Within r2SCAN+rVV10, SiC₂N₄ (Pn-3m, no. 224) ((111) in-plane biaxial strain of +2.4%) is found to have an onset of strong absorption (10 per μm) of 4.889 eV, a reflectance at 589 nm of 7.062 %, a refractive index at 589 nm of 1.724, an extinction coefficient at 589 nm of 0.000, a refractive index at 193 nm of 1.723 and an extinction coefficient at 193 nm of 1.229.
Within MS-PBEl, Zr5Te4 (I4/m) (+1% uniaxial strain along [100]) is found to have a density of states within about 0.2 eV of the Fermi level of 0.606 states/eV per atom.
Within PET-OMat-S (machine-learned potential), the Mn-Co-Al compound MnCo₃Al₂ (P-3m1, no. 164) is found to have an elastic constant C44 of 89.98 GPa, a Poisson's ratio (Hill average) of 0.262, a longitudinal speed of sound in a polycrystal of 6.813 km/s, a transverse speed of sound in a polycrystal of 3.868 km/s and an elastic Debye temperature of 566.2 K.
the In-Mn-Pt compound In₅MnPt₆ (Immm, no. 71) was studied in r2SCAN meta-GGA, where its density equals 14.41 g/cm³, its mean distance to the nearest neighbour equals 2.779 Å, its lattice constant a equals 4.492 Å, its lattice constant b equals 6.797 Å, its lattice constant c equals 13.58 Å and its mean distance from the In site to its 12 nearest neighbours equals 2.954 Å.
BiVF6 (R-3) was studied in LAK, where its net moment equals 0.25 μB per atom.
Experimentally, unstrained TaSe2 (P63/mmc) has a volume of 21.75 Å³/atom (diffraction). tantalum diselenide (R-3m, no. 166) (+1.6% strain applied along the [1-100] axis) was studied in rev-vdW-DF2, where its volume equals 22.5 Å³ per atom.
ScCuTe₂ (scandium copper telluride) (R-3m, no. 166) was studied in DFT (PBEsol), where its bulk modulus equals 68 GPa.
Within r2SCAN meta-GGA, AgAlGeO₄ (I-4, no. 82) is found to have a mean electron mass of 0.53 electron masses.
Ca2PbI6 (P-31m) was studied in DFT-LDA, where its energy of formation equals -1.65 eV per atom.
the Ta-W compound TaW₇ (P4/mmm, no. 123) was studied in TPSS, where its density of states within about 0.2 eV of the Fermi level equals 0.351 states/eV per atom.
Within HSE12s, TiCo₃B₂ (titanium cobalt boride) (P6/mmm, no. 191) (remark: doubtful: the cell isn't fully relaxed) is found to have a density of states within about 0.2 eV of the Fermi level of 0.274 states/eV per atom, a spin polarisation near the Fermi level of 61.41 % and a largest spin moment on one atom of 1.780 μB.
PbSi₆CGe₆ (Cm, no. 8) ((001) in-plane biaxial strain of +1%) was studied in DFT (PBEsol), where its energy relative to the unstrained cell equals 2.140 meV/atom and its mean in-plane stress, positive in tension equals 1.706 GPa.